{"compound": "Cu3SbSe4", "space_group": "I-42m", "method": "revPBE", "elastic tensor component C33 [GPa]": 68.9, "elastic tensor component C44 [GPa]": 26.8, "elastic tensor component C66 [GPa]": 25.1}
{"compound": "vanadyl molybdate (VMoO5)", "space_group": "P4/n", "method": "AM05", "computed lowest direct bandgap [eV]": 0.46, "experiment": "band gap = 1.6 eV (photoacoustic spectroscopy)"}
{"compound": "Ga2SnGeS6", "space_group": "Fdd2", "method": "LAK", "computed band gap E_g [eV]": 1.66}
{"compound": "BaH2", "space_group": "Pnma", "method": "AM05", "formation energy per atom [eV/atom]": -0.48, "experiment": "formation enthalpy = -40.9 kcal/mol (298 K)"}